Simulation summary

Task: estimate the HSE06 hybrid DFT result for strontium nickel oxide (Sr₃NiO₄) in R3̄c.
Answer: E_f -2.36 eV per atom

Task: estimate the MACE-MPA-0 (machine-learned potential) result for Cu₂AsTe in P6̄m2.
Answer: bulk elastic modulus 83 GPa

Q: What does DFT (PBEsol) give for Hf4CB3 in Pm-3m (remark: without LO-TO splitting)?
A: The highest Γ-point phonon frequency is 588 cm^-1.

Task: estimate the OFR2 result for LaTiNi2Zn in I-4m2.
Answer: V/N 17.0 Å³ per atom

Task: estimate the DFT (PBEsol) result for BaPtTeO₆ in P312.
Answer: calculated lowest direct bandgap 2.236 eV

Q: What does vdW-DF-cx give for 2H-NbSe₂?
A: The density of states within about 0.2 eV of the Fermi energy is 0.991 states/eV per atom.

Task: estimate the DFT-LDA result for ordered Cd₀.₂Zn₀.₈Te in R3m.
Answer: calculated Eg 0.70 eV

Q: What does DFT (PBEsol) give for NbRh₃Cd₂ intermetallic in P4/mmm?
A: The Voigt–Reuss–Hill shear modulus is 60.14 GPa, the E_Hill is 162.1 GPa, the single-crystal elastic constant C11 is 236.2 GPa, the single-crystal elastic constant C12 is 178.5 GPa, the single-crystal elastic constant C13 is 142.8 GPa and the single-crystal elastic constant C33 is 209.3 GPa.

Q: What does SevenNet-0 (machine-learned potential) give for ordered Hf₀.₅Ti₀.₅Ru in Fm3̄m (remark: without LO-TO splitting)?
A: The highest Γ-point phonon frequency is 171 cm^-1.

Experiment gives CdSiP2 (I-42d) a formation enthalpy of -108.8 kJ/mol.
Q: What does r2SCAN meta-GGA give for CdSiP₂ in I4̄2d?
A: The E_f is -0.28 eV per atom.

Task: estimate the BLYP result for Sn₄Ge₇Si in P3m1 (-1% biaxial strain in the (0001) plane).
Answer: density of states within about 0.4 eV of the Fermi energy 0.193 states/eV per atom, energy relative to the unstrained structure 1.561 meV per atom and average in-plane stress (tensile positive) -0.917 GPa

Q: What does HSE06 hybrid DFT give for Ga₃Al₂N₄As in R3m (remark: doubtful)?
A: The density of states within about 0.2 eV of the Fermi energy is 0.093 states/eV per atom.

Task: estimate the GFN1-xTB (tight binding) result for Mo₃S₃Se₂Te in P3m1 (-0.8% uniaxial strain along [1-100]) (remark: doubtful: it relaxed to a cell whose proportions differ from the given one's by over 8%; without LO-TO splitting).
Answer: highest Γ-point phonon frequency 383 cm^-1

Q: What does r2SCAN meta-GGA give for ordered CGe₀.₅Si₄.₅ in P3m1?
A: The V/N is 17.0 Å³ per atom.

Q: What does r2SCAN meta-GGA give for W2AlC in P63/mmc (-1.5% biaxial strain in the (10-10) plane)?
A: The lattice parameter c is 13.47 Å, the mass per unit volume is 13.04 g/cm3, the average nearest-neighbour interatomic distance is 2.268 Å, the shortest center-to-vertex distance in the Al coordination polyhedron is 2.740 Å, the d_max from Al to its first coordination shell is 3.002 Å and the strain perpendicular to the (101̄0) plane is 1.377 %.

Task: estimate the HSE06 hybrid DFT result for CaMgIn intermetallic in P4/nmm (at 4 GPa).
Answer: lowest optical phonon frequency at Γ (imaginary shown as negative) 78.61 cm^-1

Task: estimate the PET-OMAD-S (machine-learned potential) result for Zn₇SeTe₆ in R3m.
Answer: E_f -0.43 eV per atom

Task: estimate the HSE06 hybrid DFT result for Hf2NbSn in P4/mmm.
Answer: Debye temperature from elastic constants 276.2 K

Q: What does DFT-LDA give for LiScAgAl intermetallic in F4̄3m (remark: doubtful: the gap is so narrow that the bands may be crossed or inverted)?
A: The calculated lowest direct bandgap is 0.746 eV.

Q: What does r2SCAN meta-GGA give for MgScZnGa in Pmmm?
A: The density of states within about 0.2 eV of the Fermi energy is 0.337 states/eV per atom and the average band velocity magnitude at EF is 7.157 10⁵ m/s.

Q: What does DFT (PBEsol) give for ScRhPtPd intermetallic in Pmmm?
A: The density of states within about 0.2 eV of the Fermi energy is 0.993 states/eV per atom, the average band velocity magnitude at EF is 3.651 10⁵ m/s, the Voigt–Reuss–Hill shear modulus is 93.20 GPa, the E_Hill is 242.3 GPa, the direction-averaged Drude plasma frequency is 5.383 eV and the ⟨ρλ⟩ (orientational average) is 7.524 10⁻¹⁶ Ω m².

Measurements on unstrained GeSe (Pnma) find a smallest direct gap of 1.15 eV (single crystal, room-temperature absorption).
Task: estimate the HSE06 hybrid DFT result for α-GeSe (-1% uniaxial strain along [010]).
Answer: calculated lowest direct bandgap 1.373 eV

Task: estimate the BEEF-vdW result for LaScCu₂ intermetallic in P4/mmm.
Answer: V/N 20.9 Å³ per atom

In experiments on GaP0.8As0.2 (alloy, F-43m), the smallest direct gap is 2.44 eV (polycrystal, 1e+17 carriers per cm³, 300 K, electroreflectance).
Task: estimate the AM05 result for Ga5P4As in R3m.
Answer: calculated lowest direct bandgap 1.326 eV

Task: estimate the PET-OMat-S (machine-learned potential) result for ordered GaAs₀.₅Sb₀.₅ in Cm (+3% uniaxial strain along [100], other dimensions held).
Answer: lowest optical phonon frequency at Γ (imaginary shown as negative) 47.34 cm^-1

Q: What does DFT (PBEsol) give for BAl₃P₃As in Pmm2 (remark: doubtful)?
A: The orientationally averaged electronic relative permittivity εr,∞ is 9.838 and the polarization-averaged long-wavelength refractive index is 3.137.

Task: estimate the DFT (PBEsol) result for cobalt gallium germanide (CoGaGe) in F4̄3m.
Answer: single-crystal elastic constant C44 49.26 GPa, direction-averaged Drude plasma frequency 6.645 eV, ⟨ρλ⟩ (orientational average) 7.145 10⁻¹⁶ Ω m², ν (Hill average) 0.357, polycrystalline P-wave velocity 5.071 km/s and transverse elastic wave velocity in the polycrystal 2.393 km/s

Q: What does r2SCAN meta-GGA give for gold chromium sulfide (AuCrS₂) in R3̄m?
A: The max. atomic spin moment ms is 2.871 μB.

Task: estimate the optPBE-vdW result for Y₃FeNi₂ intermetallic in P4/mmm.
Answer: V/N 19.1 Å³ per atom

Task: estimate the r2SCAN+rVV10 result for SnHgSeTe in P-6m2.
Answer: V/N 35.1 Å³ per atom

Task: estimate the sX-LDA result for ordered Ba₀.₅Sr₁.₅MgAs₂ in Cm (on the lattice of BaSr3Mg2P4).
Answer: calculated lowest direct bandgap 1.453 eV

Task: estimate the MN12-SX result for ordered GaTe₀.₅S₀.₅ in R3m.
Answer: calculated lowest direct bandgap 1.401 eV